Calculated properties

## Ti2VSn in P42/mmc, No. 131
GGA-PBEsol results
calculated band gap: 0.0 eV

## Sc3TlO in Pm-3m, No. 221
HSE results
atomic volume: 17 Å³/atom

## C2H8N2 in P21/c, No. 14, 4 GPa
r²SCAN+D3(BJ) results
remark: doubtful
harmonic mean of the directional hole effective masses: 1.015 m₀

## SrFeN2 in Cmce, No. 64, (100) biaxial strain, ε = +1.5%
r²SCAN results
longest center-to-vertex distance in the Fe coordination polyhedron: 1.883 Å
strain perpendicular to the (100) plane: -1.011 %

## InBNP in C2/m, No. 12
rev-vdW-DF2 results
calculated min. direct gap: 1.272 eV

## CdBe4S2Se3 in Imm2, No. 44
r²SCAN+rVV10 results
remark: doubtful
harmonic mean of the directional hole effective masses: 0.563 m₀

## Cd2SiGeP3Bi in P1
PET-MAD-S 1.6+D3(BJ) (machine-learned potential) results
Voigt–Reuss–Hill shear modulus: 28.54 GPa
VRH-averaged elastic modulus E: 74.59 GPa
Hill-averaged Poisson ratio: 0.307
longitudinal wave velocity of the polycrystalline aggregate: 4.338 km s⁻¹
polycrystalline transverse sound velocity: 2.290 km s⁻¹
Debye temperature ΘD from the average sound velocity: 264.5 K

## WMoS3Se, two-dimensional structure, uniaxial ΔL/L0 = -2% along the in-plane direction orthogonal to a shortest lattice vector
WC results
remark: doubtful
IP: 5.9 eV

## Li2V2SeTe3 in P3m1, No. 156, 4 GPa
MGGAC results
calculated band gap: 0.2 eV

## PbGeS3 in P-31m, No. 162
PET-OMat-S (machine-learned potential) results
remark: doubtful: it includes the strain energy of another functional's geometry
E_f: -0.2 eV/atom

## CSe2 in Pa-3, at 2 GPa
HSEsol results
electron band mass: 1.28 m₀

## MgGeO3 in P21/m, at 2 GPa
HSE06+D3 results
calculated min. direct gap: 5.366 eV
experimental value: MgGeO3 (Pbca) at ambient pressure: optical gap 5.68 eV (polycrystal, 295 K, diffuse reflectance)